Calculated properties

Compound	Space group	Case	measured	Functional	Remark	Mean atomic volume [A^3/atom]
MnIrB2P2	P1	6 GPa	-	PET-OMat-S (machine-learned potential)	doubtful: this method may have relaxed the cell to another structure than the given one	11.0
PbSi3CGe3	R3m	6 GPa	-	MACE-MPA-0 (machine-learned potential)	doubtful: it relaxed to a cell whose proportions differ from the given one's by over 8%	18.9
PtRhAl4	P4/mmm	+4.5% [100] uniaxial strain	-	DFT (PBEsol)	-	17.5
Hg3S2Se	P3m1	-	-	MACE-MPA-0 (machine-learned potential)	-	28.4
IrCoNi2Si4	Pm	+1.5% isotropic strain within the (001) plane	-	DFT (PBEsol)	-	12.6
Ta2WMo2C5	P3m1	+2% isotropic strain within the (0001) plane	-	PET-OMAD-S (machine-learned potential)	-	11.0
ordered Si0.5Ge0.5	Cm	-3% isotropic strain within the (010) plane	-	GFN1-xTB (tight binding)	-	22.3
TiVO4	Pnc2	-1% uniaxial strain along [001]	-	PET-OMat-S (machine-learned potential)	-	10.3
B4NP2As	Amm2	-	-	DFT (PBE)	-	10.9
ZrGeSi2O8	C2	-	-	DFT (PBEsol)	-	16.9
Ga	Cmce	-	volume = 19.47 Å³/atom (diffraction)	PET-OMat-S (machine-learned potential)	-	20.3
BaSr2Sn3O9	P-3m1	-	-	PET-OMat-S (machine-learned potential)	-	14.2
MnSe	R-3m	-	MnSe (P63mc): volume = 24.70 Å³/atom (diffraction)	DFT (PBEsol)	-	18.6
Zr2Se3Te	Cm	+0.5% biaxial strain in the (100) plane	-	r2SCAN+D3(BJ)	-	27.3
ordered Sn0.375Si0.125Ge0.5	Amm2	+1.6% [001] uniaxial strain	-	PET-OMAD-S (machine-learned potential)	-	26.8
Zn6S3SeTe2	P3m1	-0.8% isotropic strain within the (0001) plane	-	DFT (PBEsol)	-	22.3
Y2Sc4InN7	Cm	-1.5% [100] uniaxial strain	-	DFT (LDA)	-	11.9
Si2C3	R3m	-	-	GFN1-xTB (tight binding)	doubtful: it relaxed to a cell whose proportions differ from the given one's by over 8%	10.5
ordered In0.25Sc0.5Al0.25N	P-4m2	+0.75% isotropic strain within the (001) plane	-	PET-MAD-S 1.6+D3(BJ) (machine-learned potential)	-	13.6
Heusler MnNi2Ge	-	5 GPa	-	DFT (PBE)	-	11.9
cubic LaAlO3	-	-3% [110] uniaxial strain	unstrained LaAlO3 (Pm-3m): volume = 11.11 Å³/atom (diffraction)	MACE-MPA-0 (machine-learned potential)	-	10.9
27R-SiC	R3m	+3% isotropic strain within the (0001) plane	unstrained SiC (27-layer polytype, R3m): volume = 10.34 Å³/atom (diffraction)	DFT (r2SCAN)	-	10.9
Y3Sc2AlN6	P3m1	-1.2% [11-20] uniaxial strain	-	PET-OMat-S (machine-learned potential)	-	12.5
Hf4ZrW3C8	Cm	-2.4% isotropic strain within the (001) plane	-	SevenNet-0 (machine-learned potential)	-	11.5